Computed values

With PBEsol, we obtain for a Ba_Cs center in CsFH in #12 (1 out of 8) an average bond length at the dopant site (5 nearest neighbors) of 2.553 Å and a volumetric strain based on volume per atom of 31.19 %.
With HSE06, we obtain for the (100) face of Br2Cl4Cs2S in #139 (11.1 Å thick film) a valence band maximum below the vacuum level of 6.80 eV.
With SOGGA, we obtain for a V_As (q = 0) center (site 2 of 2) in As3S2TeY6 in #12 (36-atom cell, μi = μi(pure element)) (remark: doubtful: it includes the strain energy of another functional's geometry) a defect formation enthalpy ΔHf of 3.74 eV.
Calculations on ordered Sc0.75In0.25N in #59 with TASK yield a calculated E_gap of 1.43 eV.
With r2SCAN, we obtain for the (100) face of NSnZr3 in #63 (3.4 Å thick film) a γ_surf of 1.73 J m⁻².
Calculations on the (110) surface of AgSbTe2 in Fd-3m (12.0 Å film) with r2SCAN yield an average nearest-neighbour interatomic distance of 2.841 Å, a slab thickness between the outermost nuclei of 10.72 Å and a minimum nearest-neighbour distance of 2.731 Å.
With rVV10, we obtain for the (010) surface of Sr2GeAsSb in P-1 (14.0 Å film) a density of states within about 0.2 eV of the Fermi energy of 0.124 states/eV per atom.
Calculations on Pb substituting for In in Ba2In2O5 in C2/m (1 in 8) with LDA (remark: doubtful: the moment doesn't fit the electron count, so bands are partly filled on this k-mesh) yield a calculated largest spacing between adjacent energy levels near the Fermi level of 0.920 eV and a calculated HOMO-LUMO gap of 0.000 eV. When Ba2In2O5 (Ima2) is measured, the optical gap is 2.94 eV (at an unstated temperature, by diffuse reflectance spectroscopy, on a polycrystal).
With r²SCAN+SOC, we obtain for C4Ta3Zr in #47 a density of states within about 0.4 eV of the Fermi energy of 0.306 states/eV per atom.
Calculations on HfMn2O3 in #190 with HSE06 yield an E_form of -2.04 eV atom⁻¹.
With AM05, we obtain for Cr3Se4 in #2 a density of states within about 0.4 eV of the Fermi energy of 0.485 states/eV per atom and a largest on-site spin moment of 3.019 Bohr magnetons. When Cr3Se4 (C2/m) is measured, the ordered moment is 3 μB (for Cr, 4.2 K, Cr II site).
Calculations on AgGaSn2 in #123 with WC yield a density of states within about 0.4 eV of the Fermi energy of 0.380 states/eV per atom.